First-principles data

formula & space group & system & theory & remark & result & measured \\
\hline
Si(111) with mixed H/P/SH termination (1/3 ML each) under +0.5% strain & - & - & HSE06 & - & ionisation potential 5.44 eV; χ 4.35 eV & - \\
6-µm-thick 2H-BN drift layer doped to 1 × 10¹⁶ cm⁻³ & - & - & VASP (mBJ) & an upper limit & log10 of the tunneling current at the breakdown voltage -20 A/cm² & - \\
SrMo2O5(SeO3)2 & P-1 & - & r2SCAN+rVV10 & - & density ρ 4.40 g/cm3; signed distance to the hull of all other phases (positive above) -4 meV per atom; atomization energy per atom 5.04 eV/atom & - \\
CsRbZnO2 & Ima2 & - & r²SCAN & - & signed distance to the hull of all other phases (positive above) 22 meV per atom & - \\
Na4SiO4 & I41/a & - & r²SCAN & - & E_f -2.15 eV/atom & Na4SiO4 (P-1): formation enthalpy -507.25 kcal/mol (298 K) \\
NiRhBi2 & P-3m1 & (10-11) facet, no spin & r²SCAN & - & E_vac − EF 4.25 eV & - \\
SrCeN2 & R-3m & - & r2SCAN+rVV10 & - & atomic volume 17.0 Å^3/atom & volume 17.00 Å³/atom (diffraction) \\
PbInF7 & P-1 & - & r2SCAN+rVV10 & - & atomic volume 13.4 Å^3/atom & - \\